ZnPaBr₆ (zinc protactinium bromide) [C2/m] was studied in r2SCAN+rVV10, where its volume equals 31.0 Å³/atom.

FeCo₂Ni intermetallic [Cmme] was studied in DFT-r2SCAN, where its volume equals 11.0 Å³/atom.

Within DFT-r2SCAN, MgRhIr₂B (magnesium rhodium iridium boride) [P4/mmm] is found to have a volume of 13.6 Å³/atom.

Within DFT-r2SCAN, Y₂InSi₂ (yttrium indium silicide) [P4/mbm] is found to have a volume of 21.8 Å³/atom.

Within DFT-r2SCAN, CuTi₄S₈ (copper titanium sulfide) [R-3m] is found to have a volume of 18.7 Å³/atom.

Y3Cu9Zn2 [Immm] was studied in DFT-r2SCAN, where its volume equals 15.8 Å³/atom.

Within DFT-r2SCAN, Yb5Pb3 [P63/mcm] is found to have a volume of 31.2 Å³/atom. Experimentally, it has a volume of 32.61 Å³/atom (diffraction).

Within DFT-r2SCAN, TaNb₄Cu₄Si₄ (tantalum niobium copper silicide) [I4/m] is found to have a volume of 14.3 Å³/atom.

Within DFT-r2SCAN, HfFeCo₂B (hafnium iron cobalt boride) [P4/mmm] is found to have a volume of 11.3 Å³/atom.

Within r2SCAN+rVV10, Sr₃Ag₂Sb₄ (strontium silver antimonide) [C2/m] is found to have a volume of 29.1 Å³/atom.

Within r2SCAN+rVV10, RbBeI₃ (rubidium beryllium iodide) [C2/m] is found to have a volume of 37.5 Å³/atom.

Within r2SCAN+rVV10, PbO (lead oxide) [Pmn2₁] is found to have a volume of 18.8 Å³/atom. As measured, PbO (P4/nmm) has a volume of 19.63 Å³/atom (78 K, diffraction).

Within DFT-r2SCAN, Ba₂LaRh intermetallic [R3m] is found to have a volume of 44.2 Å³/atom.

Y₂PdPt₃Si₄ (yttrium palladium platinum silicide) [P-4m2] was studied in DFT-r2SCAN, where its volume equals 17.1 Å³/atom.

Within DFT-r2SCAN, Hf4MnCuP2 [Pm] is found to have a volume of 16.7 Å³/atom.

Within DFT-r2SCAN, BaMg4Ge2 [P42/mnm] is found to have a volume of 24.2 Å³/atom.

TaW₂ intermetallic [Fmmm] was studied in DFT-r2SCAN, where its volume equals 16.5 Å³/atom.

Ba₂Zn₇Ga intermetallic [P-4m2] was studied in DFT-r2SCAN, where its volume equals 22.0 Å³/atom.

Within DFT-r2SCAN, ZnGa3As4 [I-42m] is found to have a volume of 22.6 Å³/atom.

RhIn₆Bi₂ intermetallic [P-62m] was studied in r2SCAN+rVV10, where its volume equals 25.5 Å³/atom.

Within DFT-r2SCAN, CaAuO2 [C2/m] is found to have a volume of 14.1 Å³/atom.

Rb₂CuVSe₄ (rubidium copper vanadium selenide) [Fddd] was studied in r2SCAN+rVV10, where its volume equals 28.7 Å³/atom.

Fe₂₅Si₉ (iron silicide) [P-3] was studied in DFT-r2SCAN, where its volume equals 11.5 Å³/atom.

Within r2SCAN+U, Ag₃Cu₄F₁₂ (silver copper fluoride) [C2/m] is found to have a volume of 13.0 Å³/atom.

Y₂PtAl₃ intermetallic [P6₃/mmc] was studied in DFT-r2SCAN, where its volume equals 19.3 Å³/atom.

ZrNi₂Ga₃ intermetallic [P6/mmm] was studied in DFT-r2SCAN, where its volume equals 14.4 Å³/atom.

La₆Bi₃Te₂Se [C2/m] was studied in r2SCAN+rVV10, where its volume equals 34.1 Å³/atom.

Within r2SCAN+rVV10, CsK₂AgBr₄ (cesium potassium silver bromide) [Cmcm] is found to have a volume of 35.8 Å³/atom.

Within r2SCAN+U, Na₃CoSc₃O₈ (sodium cobalt scandium oxide) [R-3m] is found to have a volume of 11.9 Å³/atom.

Within DFT-r2SCAN, Cu₃PtO₆ (copper platinum oxide) [R3] is found to have a volume of 10.0 Å³/atom.

Within DFT-r2SCAN, FeIrGa intermetallic [P-62m] is found to have a volume of 14.0 Å³/atom.

K₈PuO₆ (potassium plutonium oxide) [R-3] was studied in r2SCAN+rVV10, where its volume equals 24.4 Å³/atom.